Simulation summary

According to TPSS, the (001) surface of rock-salt AgCl (Fm-3m) (8.2 Å film) has an electron affinity of 4.17 eV. Experiment gives AgCl (Fm-3m) an electron affinity of 3 eV.
At the PET-OMAD-S (machine-learned potential) level, a neutral Pd monovacancy (site 1 of 2) in monoclinic Pd2SnTe3Se3 (Cm, monoclinic) (vs. pure elements, 27 atoms/cell) (remark: doubtful: the cell, or its vacuum, may be too small for this result) shows a ΔEf of 1.55 eV.
At the DFT-PBEsol level, tetragonal SnPb (I-4m2, tetragonal) shows a computed bandgap of 0.00 eV.
According to DFT-r2SCAN, monoclinic Sn3Bi6Sb2As (C2/m, monoclinic) has a mass density of 8.645 g/cc, an average distance from each atom to its closest neighbor of 3.083 Å, a lattice constant a of 7.774 Å, a length of lattice vector b of 13.26 Å, a unit-cell edge length c of 7.606 Å and a β (conventional cell) of 109.1 deg.
According to DFT-r2SCAN, Al3In2P3Sb2 (Imm2) has an electron effective mass of 0.15 m0.
At the optB88-vdW level, Zn on the Cu site in tetragonal K2CuNiF6 (I4/mmm, tetragonal) (on 1 of 4 sublattice sites) shows a computed largest energy gap near the Fermi level of 0.224 eV and a computed energy of the lowest unoccupied state relative to the highest occupied state of 0.000 eV.
According to DFT-r2SCAN, Al on the Zn site in tetragonal AgZnGa (I4mm, tetragonal) (on 1 of 9 sublattice sites) has a lattice constant a of 3.509 Å, a unit-cell edge length c of 8.013 Å, a mean dopant–neighbour distance over the 10 closest atoms of 2.797 Å and a per-atom volume change ΔV/V0 of 0.510 %.
According to DFT-HSE06, a (110)-oriented tetragonal MnPd4Al5 surface (P4/mmm, tetragonal) (6.4 Å thick film) has a computed bandgap of 0.00 eV.
At the rev-vdW-DF2 level, orthorhombic CaMo2O4 (Imma, orthorhombic) shows a largest on-site spin moment of 1.696 Bohr magnetons.
According to MN15, Pb on the Sc site in delafossite ScCuO2 (R-3m, rhombohedral) (on 1 of 13 sublattice sites) (remark: doubtful) has a computed largest energy gap near the Fermi level of 2.844 eV and a computed energy of the lowest unoccupied state relative to the highest occupied state of 2.844 eV. When undoped ScCuO2 (3-layer polytype, R-3m) is measured, the optical gap is 3.88 eV (powder, UV-vis absorption spectra).
According to PET-OMAD-S (machine-learned potential), rhombohedral Zr3TaC2N2 (R-3m, rhombohedral) has a Hill shear modulus of 144.7 GPa, a Young's modulus (Voigt–Reuss–Hill average) of 362.9 GPa, an elastic stiffness c11 of 424.4 GPa, an elastic stiffness c12 of 136.1 GPa, an elastic stiffness c13 of 175.3 GPa and an elastic stiffness c33 of 394.2 GPa.
At the DFT-HSE06 level, monoclinic Pb4Sn4Se3Te5 (Cm, monoclinic) shows a computed largest energy gap near the Fermi level of 0.589 eV and a computed energy of the lowest unoccupied state relative to the highest occupied state of 0.589 eV.